First-principles data

Ga1 Ge2 Sb1 Te5 (P3m1), P3m1 order with 20% unlike pairs by rVV10 -> a-axis length 4.272 Å, c lattice constant 17.07 Å, density ρ 6.001 g/cc, mean NN distance 2.965 Å
Al2 As1 O8 Sb1 (P222), on the lattice of Al2AsPO8 by PBE+D3(BJ) -> mean NN distance 1.775 Å, ⟨dNN⟩ (Sb site, 4-fold coordination) 1.895 Å
Al3 Cu1 Ni1 (P-3m1) by GGA-PBEsol -> DOS within ~0.2 eV of EF 0.190 states/eV per atom
Al2 O3 (R3m), +1.5% biaxial strain in the (0001) plane by DFT-LDA (remark: without LO-TO splitting) -> highest-frequency Γ mode without LO–TO splitting 795 cm^-1 [measured: unstrained Al2 O3 (corundum, R-3c): highest zone-centre phonon = 751 cm⁻¹ (ceramic, Raman backscattering)]
Ni1 Ru1 Si4 (R-3m) by MACE-MPA-0 (machine-learned potential) (remark: without LO-TO splitting) -> highest-frequency Γ mode without LO–TO splitting 343 cm^-1
Al3 Ga1 P2 Sb2 (P-4m2) by SevenNet-l3i5 (machine-learned potential) -> arithmetic mean of the Voigt and Reuss shear moduli 28.36 GPa, aggregate Young's modulus Y (VRH) 73.35 GPa, elastic stiffness c11 101.5 GPa, elastic stiffness c12 31.43 GPa, elastic stiffness c13 45.49 GPa, elastic stiffness c33 83.96 GPa
Pt (Fm-3m) by WC -> DOS within ~0.2 eV of EF 1.791 states/eV per atom, mean Fermi speed 4.347 10⁵ m/s
Cu5 In3 O4 (Pm), at 2 GPa by GGA-PBEsol -> a-axis length 5.176 Å, unit cell dimension b 6.339 Å, c lattice constant 5.616 Å, density ρ 6.924 g/cc, mean NN distance 1.948 Å, distance from oxygen to the closest atom in its first coordination shell 1.818 Å
ilmenite-type ZnSnO3 (R-3), at 4.5 GPa by LDA (VWN) -> calculated VBM–CBM gap 1.59 eV [measured: ZnSnO3 (R-3) at ambient pressure: band gap = 3.7 eV (powder, optical absorption)]
Al1 In1 O3 (Cm), +2% biaxial strain in the (010) plane by GGA-PBE -> elastic strain energy 7.289 meV/atom, mean biaxial stress (tension positive) 5.150 GPa
O6 Pb1 Sr1 Ti2 (P4/mmm) by r²SCAN -> density ρ 6.671 g/cc, mean NN distance 2.125 Å, a-axis length 5.552 Å, c lattice constant 3.929 Å, ⟨dNN⟩ (Sr site, 12-fold coordination) 2.767 Å
Ge2 Pb1 Si1 (Pmm2) by GGA-PBE -> mean atomic volume 27.2 Å^3/atom
Cd2 Cu1 O3 (Immm) by GGA-PBEsol -> density ρ 7.747 g/cc, mean NN distance 2.033 Å, a-axis length 3.160 Å, unit cell dimension b 3.761 Å, c lattice constant 12.13 Å, ⟨dNN⟩ (Cd site, 7-fold coordination) 2.425 Å
Y3InN4 (C2/m) by GGA-PBE -> ⟨dNN⟩ (Y site, 6-fold coordination) 2.424 Å
C1 Si1 Sn1 Ti1 (P3m1) by MS2 -> net spin moment 0.07 μB/atom
Bi1 Cs1 F4 (R-3m) by r²SCAN (remark: doubtful: two programs disagree under PBEsol) -> lowest optical phonon frequency at Γ (imaginary shown as negative) -30.93 cm^-1